When Nb2MnIn (P4/mmm) is calculated with r2SCAN meta-GGA, the lattice parameter along the a axis is 2.955 Å, the unit-cell edge length c is 7.784 Å, the crystal density is 8.687 g cm⁻³, the mean nearest-neighbour distance is 2.696 Å, the shortest bond length from In to its first coordination sphere is 2.955 Å and the distance from indium to the furthest atom in its first coordination sphere is 3.128 Å. When ordered Ta2.5Nb2.5Mn (Pmm2) (Pmm2 ordered phase, 52% dissimilar pairs) is calculated with rSCAN (remark: doubtful: it includes the strain energy of another functional's geometry), the enthalpy of formation is 0.06 eV per atom. In the lab, NdCuGa3 (I4mm) shows a volume of 18.39 Å³/atom (293 K, diffraction). We ran HSE06 hybrid DFT on NdCuGa3 (I4mm) and found that its V/N is 18.6 Å³/atom. In experiments on unstrained Mn3Pt (Pm-3m), the volume is 14.08 Å³/atom (diffraction). When Mn3Pt (P-4m2) (-1.6% uniaxial deformation along [100]) is calculated with SevenNet-0 (machine-learned potential), the V/N is 12.7 Å³/atom.